With SCAN, we obtain for TiHf2C2N [I4mm] a density of states within about 0.4 eV of the Fermi level of 0.223 states/eV per atom. With GGA-PBEsol, we obtain for a P atom occupying a S lattice site in a sheet of MoS2 (molybdenum sulfide) (site fraction 1/24) (remark: doubtful) a net spin moment of the cell of 1 μB. Calculations on a neutral N vacancy in wurtzite AlN [P63mc] (36-atom cell, N-rich) with GGA-PBEsol yield a formation energy of 6.08 eV. With vdW-DF-C09, we obtain for a film, in (110) orientation, of Li2AgCd intermetallic (≈9-Å-thick layer) a work function of 3.42 eV. Calculations on ScNbO4 (scandium niobium oxide) [Cmc21] with MACE-MPA-0 (machine-learned potential) yield a highest zone-centre vibration of the computed cell of 928.4 cm⁻¹. Calculations on Mg2Sn2As3 [R3m] with GGA-PBEsol yield a density of states within about 0.4 eV of the Fermi level of 0.382 states/eV per atom. Calculations on Ba2ZrTiO6 (barium zirconium titanium oxide) [P4/mmm] with DFT-LDA yield a theoretical band gap of 2.23 eV. As measured, Ba2ZrTiO6 (alloy, Pm-3m) has a band gap of 3.3 eV (diffuse reflectance). Calculations on a neutral Sn vacancy (site 1 of 2) in SnSiGe2 [R3m] (32-atom cell, from the pure elements) with PET-OMat-S (machine-learned potential) yield a formation energy of 1.71 eV. With PBE+D3(BJ), we obtain for a sheet of ZrSnSe4 [C2/m] (1 layer) a mean distance to the nearest neighbour of 2.702 Å, a height between the outermost atoms of 3.227 Å, a lattice constant a of 3.728 Å and a lattice constant b of 6.714 Å. With PET-OMat-S (machine-learned potential), we obtain for Na3Pb2 intermetallic [C2/m] a lowest optical phonon at the zone centre (negative if imaginary) of 42.75 cm⁻¹. With HSE06@PBE, we obtain for a (100) slab of ZrO2 (zirconium oxide) [Pca21] (7.9 Å thick) an electron affinity of 3.01 eV. In experiments on ZrO2 (phase not stated), the electron affinity is 2.5 eV. With PBE+D3(BJ), we obtain for AlSb (aluminum antimonide) (remark: doubtful: it includes the strain energy of another functional's geometry) a formation energy of -0.08 eV per atom. When AlSb (F-43m) is measured, the formation enthalpy is -50.4 kJ/mol, or -0.261 eV per atom. With DFT-LDA, we obtain for the O4SiSn (010) surface [Cmmm] (16.1 Å thick) an ionization potential of 7.62 eV. With GGA-PBEsol, we obtain for a Be atom occupying a Li lattice site in LiCr3O8 (lithium chromium oxide) [Pnnm] (site fraction 1/4) (remark: not the ground state) a substitution energy of 0.22 eV. Calculations on a (001) slab of RhCo2 intermetallic [Immm] (11.5 Å thick) with GGA-PBEsol yield a spin polarisation near the Fermi level of -41.52 % and a largest spin moment on one atom of 1.931 μB. Calculations on a neutral Ba vacancy (site 1 of 2) in Ba3TaTi2O9 [P-3m1] (30-atom cell, from the pure elements) with GGA-PBE yield a formation energy of 3.57 eV. With DFT-LDA, we obtain for a neutral vanadium antisite on the Si site (site 1 of 2) in VTi3Si4 (vanadium titanium silicide) [Pmmm] (32-atom host supercell, chemical potentials taken from the elemental phases) (remark: doubtful: it includes the strain energy of another functional's geometry) a formation energy of 0.51 eV. With r²SCAN+D3(BJ), we obtain for AlAsInSb [R3m] a density of states within about 0.4 eV of the Fermi level of 0.032 states/eV per atom. With r2SCAN meta-GGA, we obtain for a P atom occupying a S lattice site in B1 SSr (site fraction 1/27) (remark: doubtful) a largest spin moment on one atom of 0.547 μB. With GGA-PBE, we obtain for Ag3Sb (silver antimonide) [Pmmn] a lattice constant a of 4.901 Å, a lattice constant b of 6.033 Å, a lattice constant c of 5.386 Å, a density of 9.288 g/cm³, a mean distance to the nearest neighbour of 2.981 Å and a shortest distance between two atoms of 2.962 Å. In the lab, Ag3Sb (Pmmn) shows a = 4.85, b = 5.99, c = 5.24 Å (diffraction, on the paper's own axes). In the lab, Ag3Sb (dyscrasite, Pmm2) shows a density of 9.71 g/cm³ (measured specific gravity). Calculations on CuCr2S4 (copper chromium sulfide) [I41/amd] with GGA-PBEsol yield a density of states within about 0.4 eV of the Fermi level of 0.404 states/eV per atom, a spin polarisation near the Fermi level of 79.40 % and a largest spin moment on one atom of 2.411 μB. Calculations on the Heusler MnNi2Sb (110) surface [Fm-3m] (8.4 Å thick) with r2SCAN meta-GGA (remark: doubtful: it includes the strain energy of another functional's geometry) yield a surface energy of 0.95 J/m². With optB88-vdW, we obtain for a Ga atom occupying a Si lattice site (site 3 of 4) in HfTiSi4 (hafnium titanium silicide) [Amm2] (12.5% Ga doping) a density of states within about 0.4 eV of the Fermi level of 0.258 states/eV per atom. With GGA-PBEsol, we obtain for CN2SnTi2 [P3m1] a lattice constant a of 3.095 Å and a lattice constant c of 7.691 Å. With r2SCAN meta-GGA, we obtain for a (010) slab of GaAl2As3 (gallium aluminum arsenide) [Imm2] (12.2 Å thick) a mean distance to the nearest neighbour of 2.439 Å, a distance between the film's outermost nuclei of 10.51 Å and a shortest distance between two atoms of 2.420 Å. With GGA-PBEsol, we obtain for the B2La3N3Ni2 (100) surface [I4/mmm] (7.4 Å thick) a work function of 2.69 eV. Calculations on a neutral vacant Pt site in PtTe2 (platinum telluride) [P-3m1] (Te-rich environment, 27 atoms per supercell) with GGA-PBE (remark: doubtful: it includes the strain energy of another functional's geometry) yield a formation energy of 0.58 eV. Calculations on a neutral S vacancy (site 2 of 3) in Al4SeS3 [P3m1] (32-atom cell) with PBE+D3(BJ) yield a mean outward shift of the defect site's first shell of neighbours of -0.210 Å and a largest shift of a host atom of 0.214 Å. Calculations on a (001) slab of K2MnF4 (potassium manganese fluoride) [I4/mmm] (19.7 Å thick) with DFT-LDA yield an electron affinity of 1.34 eV. Calculations on the tetragonal GeO2 (100) surface (8.9 Å thick) with PBE+D3 yield a theoretical band gap of 2.24 eV. Experiment gives bulk GeO2 (rutile, P42/mnm) a band gap of 4.68 eV. Calculations on a (100) slab of HfZrSe4 (hafnium zirconium selenide) [I-4m2] (10.5 Å thick) with MACE-MPA-0+D3(BJ) (machine-learned potential) yield a surface energy of 0.41 J/m². Calculations on a neutral vacant Cd site in Na2CdPb intermetallic [F-43m] (32-atom supercell) with PBE+D3(BJ) yield a density of states within about 0.4 eV of the Fermi level of 0.246 states/eV per atom.